Within PET-OMat-S (machine-learned potential), the point defect Ge_{Sb} in pyrochlore Ca2Sb2O7 (1 out of 8) is found to have an energy of substitution of 0.36 eV. The point defect Sc_{Zr} in ZrTiTe4 (P2/m) (1 out of 4) was studied in HSE (remark: doubtful: it includes the strain energy of another functional's geometry), where its energy of substitution equals -0.41 eV. a (0001)-oriented TaSn2 surface (P6222) (4.9 Å slab) was studied in r²SCAN, where its density of states within about 0.2 eV of the Fermi energy equals 0.763 states/eV per atom. The point defect Pb_{In} (site 3 of 4) in AgIn4Bi (Pm) (6.25% Pb doping) was studied in r²SCAN, where its density of states within about 0.4 eV of the Fermi energy equals 0.388 states/eV per atom. Within r²SCAN, the (001) surface of K2NiF4-type K2CoF4 (I4/mmm) (13.0 Å film) is found to have a specific surface energy of 0.23 J/m^2. Within PBEsol+SOC, elpasolite Rb2NaCuF6 is found to have a largest local spin magnetic moment μ_spin of 1.072 μB and a max. abs. orbital moment on a single atom of 0.096 μB. Within PBE0@PBE, a (110)-oriented zinc-blende AlAs surface (8.0 Å slab) is found to have a calculated bandgap of 2.49 eV. Experiment gives bulk AlAs (F-43m) a band gap of 2.16 eV. Mo substituting for Ta in TaFeGe (P63mc) (1 in 12) was studied in r2SCAN+rVV10 (remark: doubtful: it includes the strain energy of another functional's geometry), where its energy of substitution equals 0.81 eV. FePt3Ga (C2/c) was studied in HISS, where its magnetic moment per atom equals 0.86 μB/atom. The point defect V_{Ni}[0] (12-fold site) in Ni5Si2 (Cccm) (28-atom host supercell) was studied in r²SCAN, where its density of states within about 0.4 eV of the Fermi energy equals 0.547 states/eV per atom. Within HSE, Mg3Pb4Se7 (C2/m) is found to have a volume of 25.8 A^3/atom. Within HSE, the point defect Al_{Si} (site 3 of 5) in Sn6GeSi5 (Pm) (1 out of 10) is found to have a density of states within about 0.4 eV of the Fermi energy of 0.147 states/eV per atom. Within vdW-DF3-opt1, the (110) surface of SrCuGe (I41md) (7.6 Å film) is found to have a work function of 3.56 eV. Within MACE-MPA-0 (machine-learned potential), CoIrPd6Zn8 (I4/mmm) (remark: doubtful: it relaxed to a cell whose proportions differ from the given one's by over 8%) is found to have a volume of 14.1 A^3/atom. The point defect Au_{Cu} (next to 4 Cr and 8 Pt) in CrPt4Cu3 (C2/m) (1 out of 12) was studied in AM05 (remark: doubtful: it includes the strain energy of another functional's geometry), where its energy of substitution equals 0.71 eV. Within HSEsol, PtNi3 (I4/mmm) is found to have a magnetic moment per atom of 0.76 μB/atom. Experiment gives Ni0.75Pt0.25 (alloy) a saturation moment per atom of 0.44 μB. ZrTa3W8 (P3m1) was studied in HISS, where its calculated bandgap equals 0.00 eV. Within EAM (force field), a (110)-oriented ZrNiCuAl surface (F-43m) (4.3 Å slab) is found to have a specific surface energy of 1.66 J/m^2. a (110)-oriented HfFeRhAl surface (F-43m) (4.3 Å slab) was studied in HSE (remark: doubtful: it includes the strain energy of another functional's geometry), where its specific surface energy equals 1.80 J/m^2. Within r2SCAN+SOC, the point defect Nb_{Ta} (site 3 of 3) in Ta6VC7 (R-3m) (16.7% Nb doping) is found to have a density of states within about 0.4 eV of the Fermi energy of 0.352 states/eV per atom. Within GGA-PBEsol, a (11-20)-oriented Au2Cu3InSn6 surface (R-3) (7.5 Å slab) is found to have a density of states within about 0.2 eV of the Fermi energy of 0.448 states/eV per atom. The (110) surface of Rb2PbO3 (Pnma) (7.9 Å film) was studied in GGA-PBEsol, where its electron affinity χ equals 2.68 eV. Within r²SCAN, a neutral La vacancy (11-fold site) in LiLa3Ti4O12 (Cm) (40-atom cell) is found to have a mean outward NN displacement Δr around the defect of 0.113 Å and a max. displacement of host atoms of 0.184 Å. Hf2WAl3 (R-3m) was studied in HSE, where its density of states within about 0.4 eV of the Fermi energy equals 0.428 states/eV per atom.